Computed values

ordered Cd2Sn0.5Si0.5O4 (No. 216) by DFT (PBEsol) => V/N 12.9 Å³/atom
In2AlGaP4 (Pm) by DFT (PBEsol) => V/N 22.7 Å³/atom
Sc2InAl3Mg3O12 (No. 8) by r2SCAN meta-GGA => V/N 10.9 Å³/atom
CsCl-type ScCu by DFT (PBE) => V/N 17.3 Å³/atom; vs experiment: volume 17.26 Å³/atom (diffraction)
AuCdSn8 (C222) by DFT (PBEsol) => V/N 25.7 Å³/atom
Y3Cu2 (No. 176) by DFT (PBEsol) => V/N 23.1 Å³/atom
Cu3BrI2 (Imm2) by DFT (PBE) => V/N 26.5 Å³/atom
ordered Al0.875In0.125P0.375As0.25Sb0.375 (No. 6) by PET-OMAD-S (machine-learned potential) => V/N 24.6 Å³/atom
Li2Si2O5 (No. 37) by SevenNet-0+D3(BJ) (machine-learned potential) => V/N 11.3 Å³/atom; vs experiment: volume 11.23 Å³/atom (293 K, diffraction)
tetragonal BaO2 by r2SCAN meta-GGA => V/N 16.6 Å³/atom; vs experiment: volume 16.52 Å³/atom (diffraction)
KCdCl3 (Pm-3m) by MACE-MPA-0 (machine-learned potential) => V/N 29.2 Å³/atom
MgHf2N3I (P4/mmm) by PET-OMat-S (machine-learned potential) => V/N 15.1 Å³/atom
Zn3SiO5 (P4/nmm) by DFT (PBE) => V/N 11.0 Å³/atom
ordered BiBr0.5I2.5 (No. 8) by PBE+D3(BJ) => V/N 41.4 Å³/atom
YGe2TaO8 (No. 82) by DFT (PBEsol) => V/N 10.5 Å³/atom
HfPt2S6 (No. 162) by PBE+D3(BJ) => V/N 20.2 Å³/atom
Au2Cu3 (C2/m) by EAM (force field) => V/N 13.5 Å³/atom
La2Ni8AlGa (P-6m2) by PET-OMat-S (machine-learned potential) => V/N 15.0 Å³/atom
ordered Mg0.75Zn0.25O (No. 221) by PW91 => V/N 9.7 Å³/atom
ordered K0.5Na0.5HSe (No. 6) by r2SCAN meta-GGA => V/N 22.9 Å³/atom
ordered Sc0.5Ga0.5N (No. 156) by PET-MAD-S 1.6 (machine-learned potential) => V/N 12.9 Å³/atom
GeSiCSn (No. 160) by DFT (PBE) => V/N 19.1 Å³/atom
Mg2ZnCd3O6 (No. 8) by DFT (PBEsol) => V/N 13.9 Å³/atom
Ca2SnO4 (No. 55) by MACE-MPA-0 (machine-learned potential) => V/N 13.5 Å³/atom; vs experiment: volume 13.02 Å³/atom (diffraction)